{"compound": "Fe₂Pt₃Ni₃", "space_group": "Cmmm, orthorhombic", "method": "DFT (PBE)", "density of states within about 0.2 eV of the Fermi level [states/eV per atom]": 0.831, "spin polarisation near the Fermi level [%]": -55.83, "largest spin moment on one atom [μB]": 3.110}
{"compound": "CaBaSn2O6", "space_group": "P4/mmm", "system": "on the lattice of CaBaTi2O6", "method": "DFT (r2SCAN)", "remark": "doubtful", "hole mass (harmonic mean over directions) [m_e]": 1.268}
{"compound": "WFe2Al", "space_group": "I4/mmm", "method": "DFT (PBE)", "net moment [μB per atom]": 0.00}
{"compound": "TiWN₂", "space_group": "Pmm2, orthorhombic", "method": "PET-MAD-S 1.6 (machine-learned potential)", "volume [Å³ per atom]": 9.9}
{"compound": "Ba₂NbSnO₆", "space_group": "P4/mmm, tetragonal", "method": "PET-OMat-S (machine-learned potential)", "volume [Å³ per atom]": 14.8}
{"compound": "NbWTi₂O₈", "space_group": "P2/m, monoclinic", "system": "(010) biaxial strain, ε = -1%", "method": "PET-OMAD-S (machine-learned potential)", "volume [Å³ per atom]": 10.8}
{"compound": "Ga₂S₂Te", "space_group": "I4₁md, tetragonal", "method": "PET-OMat-S+D3(BJ) (machine-learned potential)", "volume [Å³ per atom]": 25.0}
{"compound": "In₆Ga₂Te₇S", "space_group": "Amm2, orthorhombic", "system": "uniaxial [100] strain of +1%", "method": "DFT (r2SCAN)", "lattice constant a [Å]": 6.989, "lattice constant b [Å]": 11.98, "lattice constant c [Å]": 12.01, "density [g/cm³]": 5.787, "mean distance to the nearest neighbour [Å]": 2.847, "shortest distance from S to its first shell of neighbours [Å]": 2.500}
{"compound": "Sn₂PbP₂", "space_group": "P4̄m2, tetragonal", "method": "PET-MAD-S 1.6 (machine-learned potential)", "volume [Å³ per atom]": 25.2}
{"compound": "Ge5Si3", "space_group": "R3m", "method": "B3PW91", "calculated smallest direct gap [eV]": 1.709}
{"compound": "ScGaAl₂Sb₄", "space_group": "P4/mmm, tetragonal", "method": "DFT (r2SCAN)", "density [g/cm³]": 5.595, "mean distance to the nearest neighbour [Å]": 2.870, "lattice constant a [Å]": 4.071, "lattice constant c [Å]": 11.74, "mean distance from the Sb site to its 6 nearest neighbours [Å]": 2.898}
{"compound": "InGaN₂", "space_group": "P3m1, trigonal", "method": "DFT (PBEsol)", "calculated smallest direct gap [eV]": 0.302, "measured": "In0.5Ga0.5N (alloy, wurtzite, P63mc): band gap = 1.75 eV (film, 295 K, optical absorption)"}
{"compound": "VN", "space_group": "P6₃/mmc, hexagonal", "system": "(0001) biaxial strain, ε = -3%", "method": "GFN1-xTB (tight binding)", "energy relative to the unstrained cell [meV/atom]": 6.937, "mean in-plane stress, positive in tension [GPa]": -7.509}
{"compound": "Pd₃AlPb₂Br₂", "space_group": "Imm2, orthorhombic", "system": "under 4.5 GPa pressure", "method": "WC", "density of states within about 0.2 eV of the Fermi level [states/eV per atom]": 0.351}
{"compound": "ZnAl2Se4", "system": "sheet, on the lattice of ZnAl2S4", "method": "DFT (PBEsol)", "density of states within about 0.2 eV of the Fermi level [states/eV per atom]": 0.191}
{"compound": "PbTiO₃", "space_group": "Pm3̄m, cubic", "system": "lattice parameters set to PbZrO₃ values", "method": "DFT (LDA)", "remark": "doubtful", "mean electron mass [electron masses]": 0.73}
{"compound": "Zn₆S₅Se", "space_group": "P3m1, trigonal", "system": "(0001) biaxial strain, ε = -1%", "method": "DFT (PBEsol)", "mean electron mass [electron masses]": 0.16}
{"compound": "RuCoSnAl", "space_group": "P4mm", "system": "on the lattice of RuCoGaAl", "method": "revPBE", "net moment [μB per atom]": 0.05}
{"compound": "NaInS₂", "space_group": "I4̄2d, tetragonal", "method": "PET-MAD-S 1.6 (machine-learned potential)", "volume [Å³ per atom]": 26.5, "measured": "NaInS2 (R-3m): volume = 20.76 Å³/atom (diffraction)"}
{"compound": "CdBr₂", "system": "2D sheet, lattice parameters set to CdCl₂ values", "method": "hybrid DFT (HSE06)", "electron affinity [eV]": 3.10}
{"compound": "RuRh₂Ni", "space_group": "P3m1, trigonal", "method": "DFT (PBEsol)", "volume [Å³ per atom]": 12.8}
{"compound": "Al₄PAs₃", "space_group": "R3m, rhombohedral", "method": "DFT (PBE)", "remark": "without LO-TO splitting", "top optical phonon [cm⁻¹]": 424}
{"compound": "CrAl₂B₆", "space_group": "R3̄m, rhombohedral", "method": "DFT (PBE)", "density [g/cm³]": 3.911, "mean distance to the nearest neighbour [Å]": 1.916, "lattice constant a [Å]": 5.130, "lattice constant c [Å]": 9.547, "mean distance from the Cr site to its 12 nearest neighbours [Å]": 2.335}
{"compound": "SnHgS₂", "space_group": "P4̄m2, tetragonal", "method": "DFT (PBEsol)", "calculated band gap [eV]": 0.00}